Simulation summary

According to DD-r2SCANH, AlAuHf in F-43m has a calculated band-gap energy of 1.0 eV.

According to DFT-r2SCAN, Ti3Te in Cmcm has a ρ_calc of 6.088 g/cc, an avg. NN distance r_NN of 2.688 Å, an a-axis lattice constant of 3.526 Å, a b of 9.953 Å, a c-axis length of 8.432 Å and a mean bond length between the Te site and its 9 nearest neighbours of 2.763 Å.

According to DFT-PBEsol, B6Ge in R-3m (remark: without LO-TO splitting) has a maximum zone-center phonon frequency (no LO-TO splitting) of 976 cm^-1.

At the PET-OMAD-S (machine-learned potential) level, Cd3SnTe4 in I-42m shows a V/N of 37 A^3/atom.

At the DFT-PBEsol level, hexagonal FeGe in P6/mmm (-3.6% uniaxial strain along [1-100]) (remark: without LO-TO splitting) shows a maximum zone-center phonon frequency (no LO-TO splitting) of 359 cm^-1. Measurements on unstrained FeGe (cubic B20, P213) find a highest zone-centre phonon of 290 cm⁻¹ (single crystal, far-infrared reflectivity).

At the DFT-PBEsol level, Al4PtIr3 in P4/mmm shows a minimum optical phonon frequency ω_min at the Γ point (imaginary modes negative) of 49.63 cm^-1.

At the HISS level, Sc3Ni2Ga in P4/mmm shows a density of electronic states g(E) within roughly 0.2 eV on either side of the Fermi level of 0.408 states/eV per atom.

At the DFT-PBEsol level, GaCdInF6 in P312 (+3.6% biaxial strain in the (0001) plane) shows a V/N of 17 A^3/atom.